First-principles data

[HSEsol] Fe2PI (P-6m2): maximum site-projected spin moment = 3.350 μ_B
[rev-vdW-DF2] Sn2FeNbO6 (Pmm2), +1.6% uniaxial strain along [010], other dimensions held: maximum site-projected spin moment = 3.880 μ_B, total energy per atom referenced to zero strain = 1.426 meV per atom, applied uniaxial stress (σ > 0 for tension) = 2.429 GPa
[HSE06 hybrid DFT] epsilon-FeSi (P213), at 4 GPa (remark: doubtful: the step to a band edge, which was taken from another method's bands, may not hold here): calculated lowest direct band-gap energy E_dir = 1.413 eV [observed: FeSi (P213) at ambient pressure: smallest direct gap = 0.08 eV (single crystal, 4.2 K, infrared reflectivity and THz spectroscopy)]
[HSE06@PBE] ZnSO₄ (F-43m), external pressure of 6 GPa: calculated energy gap = 6.82 eV
[GW (G0W0@PBE)] ordered Si₀.₅Ge₀.₅ (I-4m2), (001) biaxial strain, ε = -2.4%: calculated lowest direct band-gap energy E_dir = 1.157 eV
[SevenNet-l3i5 (machine-learned potential)] GaAl2PAs2 (P3m1), -1% uniaxial strain along [0001]: total energy per atom referenced to zero strain = 0.790 meV per atom, applied uniaxial stress (σ > 0 for tension) = -1.116 GPa
[rev-vdW-DF2] Sn₂In₂AuSb (R3m): near-Fermi-level density of states (DOS, window half-width ≈ 0.2 eV) = 0.455 states/eV per atom
[DFT (PBEsol)] Ca₂SrF₆ (P-3m1): harmonic mean of the directional hole effective masses = 2.254 m0, shear modulus (VRH average) = 37.63 GPa, Young's modulus (Voigt–Reuss–Hill average) = 97.74 GPa, C11 = 126.4 GPa, C12 = 55.61 GPa
[DFT (PBEsol)] TiHfSr₂O₆ (P4/mmm), uniaxial strain ε = +1.5% along [100]: cell length c = 4.009 Å, ρ = 6.416 g/cm³, mean nearest-neighbour (NN) spacing = 2.138 Å, shortest bond length from Hf to its first coordination sphere = 2.005 Å, distance from Hf to its farthest first-shell neighbor = 2.056 Å, mean transverse strain ε_trans = -0.375 %
[DFT (PBEsol)] MoTiN₂ (P-6m2): ρ = 7.386 g/cm³, mean nearest-neighbour (NN) spacing = 2.137 Å, cell length a = 2.840 Å, cell length c = 5.529 Å, ⟨dNN⟩ (Ti site, 6-fold coordination) = 2.161 Å
[PBE+U] Cd₄Ni₁₃Gd₆ (Im-3m): enthalpy of formation = -0.29 eV atom⁻¹
[DFT (PBEsol)] K₃Br₂I (P-6m2): total (electronic + ionic) dielectric constant = 5.6